Calculated properties

Within N12, CdZn3S3Se (No. 8) is found to have a calculated smallest direct gap of 1.761 eV. Within TASK, CsMg4Bi3 (No. 123) is found to have a calculated smallest direct gap of 1.941 eV. Na9NTe3 (No. 221) was studied in HSE06 hybrid DFT, where its calculated smallest direct gap equals 1.586 eV. Within HSEsol, rutile SnO2 (-1.5% biaxial strain in the (100) plane) is found to have a calculated smallest direct gap of 2.977 eV. When unstrained SnO2 (P42/mnm) is measured, the band gap is 3.6 eV (300 K, optical). CaSiF6 (No. 148) was studied in PBE0, where its calculated smallest direct gap equals 10.54 eV and its median energy of the optical transitions equals 20.21 eV. rutile MgF2 (P42/mnm) (-1% biaxial strain in the (001) plane) was studied in r2SCAN meta-GGA, where its calculated smallest direct gap equals 8.180 eV. As measured, unstrained MgF2 (P42/mnm) has a band gap of 12.0 eV. AgIrS2 (No. 164) (on the lattice of NaIrS2) was studied in HSE06 hybrid DFT, where its calculated smallest direct gap equals 1.619 eV, its elastic constant C11 equals 181.0 GPa, its elastic constant C12 equals 69.12 GPa, its elastic constant C13 equals 66.58 GPa, its elastic constant C33 equals 98.95 GPa and its elastic constant C44 equals -5.31 GPa. Within DFT (PBEsol), Mg4CdBeS6 (No. 10) is found to have a calculated smallest direct gap of 1.889 eV.